DFT results

| Formula | Space group | System | measured | Functional | Remark | Result |
|---|---|---|---|---|---|---|
| Mg3AgZn2 | P4/mmm | - | - | r2SCAN | - | resistivity times mean free path, ρλ (along c) 11.96 10⁻¹⁶ Ω m² |
| ordered SrSe0.25Te0.75 | Cmmm | - | - | PET-OMAD-S (machine-learned potential) | - | volume 34.4 Å³ per atom |
| Ru7Co | Fm-3m | - | - | MACE-MPA-0 (machine-learned potential) | - | lowest optical phonon at the zone centre (negative if imaginary) 80.47 cm⁻¹ |
| ordered CuIn0.5Ga0.5O2 | Pnnm | - | - | PBEsol | - | volume 12.2 Å³ per atom |
| ZrIrBi | F-43m | - | - | PBEsol | - | volume 21.9 Å³ per atom |
| ordered Ga0.875Al0.125As0.875Sb0.125 | R3m | - | - | PBEsol | - | elastic constant C44 35.50 GPa; Poisson's ratio (Hill average) 0.253; Vickers hardness (empirical estimate) 5.930 GPa; longitudinal speed of sound in a polycrystal 4.799 km/s; transverse speed of sound in a polycrystal 2.761 km/s; elastic Debye temperature 319.2 K |
| Si2Se | Cmcm | at 2 GPa | - | rVV10 | - | density of states within about 0.2 eV of the Fermi level 0.036 states/eV per atom |
| TiFeMo | Imma | - | - | r2SCAN | - | volume 14.4 Å³ per atom |
| ZrNbSb | I4/mmm | +2% biaxial strain in the (100) plane | - | r2SCAN | - | volume 21.4 Å³ per atom |
| ordered Mg0.5Zn0.5O | R-3m | +0.8% uniaxial strain along [0001] | Mg0.5Zn0.5O (alloy, P63mc): band gap = 4.5 eV (film) | r2SCAN | - | theoretical smallest direct gap 2.899 eV |
| Ca6Ni3Pd2Rh | Immm | - | - | r²SCAN+rVV10 | - | density of states within about 0.4 eV of the Fermi level 0.480 states/eV per atom; energy of mixing from Ca2NiPd and Ca2NiRh in the Fm-3m structure 2.876 meV/atom |
| Nb2Se5 | Fdd2 | - | - | AM05 | doubtful: it includes the strain energy of another functional's geometry | formation energy -0.41 eV per atom |
| NaInSi | P4/nmm | - | - | PET-OMAD-S (machine-learned potential) | without LO-TO splitting | highest zone-center phonon frequency 273 cm⁻¹ |
| Re2GaC | P6_3/mmc | - | - | r2SCAN | - | density of states within about 0.2 eV of the Fermi level 0.759 states/eV per atom |
| ordered SrRu2SiAs0.5P0.5 | Amm2 | -2% uniaxial strain along [010] | - | MACE-MPA-0 (machine-learned potential) | - | lowest optical phonon at the zone centre (negative if imaginary) 94.14 cm⁻¹ |
| PdAg | Fddd | - | - | r²SCAN+D3(BJ) | - | volume 15.7 Å³ per atom |